Calculations on WO2 in Fm-3m with GGA-PBEsol yield a volume per atom of 9.8 Å3/atom. Experiment gives WO2 (P21/c) a volume of 11.09 Å³/atom (diffraction). With r²SCAN, we obtain for ZrGe2O6 in P-31m a volume per atom of 10.5 Å3/atom. With PET-OMAD-S (machine-learned potential), we obtain for Y6AlSn in P4/mmm, no. 123 a volume per atom of 26.5 Å3/atom. With GGA-PBEsol, we obtain for Ti4Pt in R-3m a volume per atom of 15.6 Å3/atom. Calculations on Hf2TiRu3Fe3Ge3 in Imm2, no. 44 with SevenNet-0 (machine-learned potential) yield a volume per atom of 14.1 Å3/atom. With r2SCAN+SOC, we obtain for PtAu5 in Cmmm (-2.4% biaxial strain in the (100) plane) a volume per atom of 16.8 Å3/atom. With GGA-PBEsol, we obtain for delafossite silver indium oxide in R-3m, no. 166 (+0.8% biaxial strain in the (11-20) plane) a volume per atom of 14.8 Å3/atom. Experimentally, unstrained AgInO2 (R-3m) has a volume of 14.63 Å³/atom (diffraction). With DFT-LDA, we obtain for BSeCl in Amm2, no. 38 (-1% uniaxial strain along [010]) a volume per atom of 22.3 Å3/atom. Calculations on BiAlO3 in P4mm, no. 99 (at 20 GPa) with r2SCAN+SOC yield a volume per atom of 9.9 Å3/atom. With SevenNet-l3i5 (machine-learned potential), we obtain for CaMnF6 in R-3 (+1.5% biaxial strain in the (0001) plane) a volume per atom of 17.1 Å3/atom. With HSE, we obtain for MgCdZn2Se2S2 in C2 (-1.5% biaxial strain in the (001) plane) a volume per atom of 23.2 Å3/atom. Calculations on Ag4InBi3Sb4 in Pm with SG4 yield a volume per atom of 23.9 Å3/atom. Calculations on ordered LiGaS1.5Se0.5 in C2, no. 5 with DFT-LDA yield a volume per atom of 19.8 Å3/atom. With HSE, we obtain for In2Ga2AsSbP2 in Pm (at 1 GPa) a volume per atom of 25.3 Å3/atom. With PET-OMat-S (machine-learned potential), we obtain for Ba2AgAuAsP in Cm, no. 8 a volume per atom of 27.5 Å3/atom. With PET-MAD-S 1.6+D3(BJ) (machine-learned potential), we obtain for Ba2SeH2 in P-3m1 (at 8 GPa) a volume per atom of 22.5 Å3/atom. Calculations on Nb4Ru in R-3m with GGA-PBEsol yield a volume per atom of 16.6 Å3/atom. With MS0, we obtain for NaAu2Cl3 in I4/mmm (remark: doubtful: it relaxed to a cell whose proportions differ from the given one's by over 8%) a volume per atom of 27.6 Å3/atom. Calculations on SrMgPt2Al in I-4m2, no. 119 with r2SCAN+SOC yield a volume per atom of 20.5 Å3/atom. With PET-MAD-S 1.6 (machine-learned potential), we obtain for ScNbO4 (scandium orthoniobate) in Cmc21, no. 36 a volume per atom of 12.6 Å3/atom. Calculations on LaMgZn2 in Amm2, no. 38 with HSE yield a volume per atom of 24.0 Å3/atom. With r²SCAN, we obtain for Ru2C in Pnnm, no. 58 a volume per atom of 11.3 Å3/atom. With vdW-DF3-opt2, we obtain for ordered Ga0.75Al0.25N in P3m1, no. 156 (-2.4% biaxial strain in the (0001) plane) a volume per atom of 10.9 Å3/atom. With GGA-PBEsol, we obtain for ordered In0.25Al0.75P0.75As0.25 in P3m1, no. 156 a volume per atom of 22.2 Å3/atom.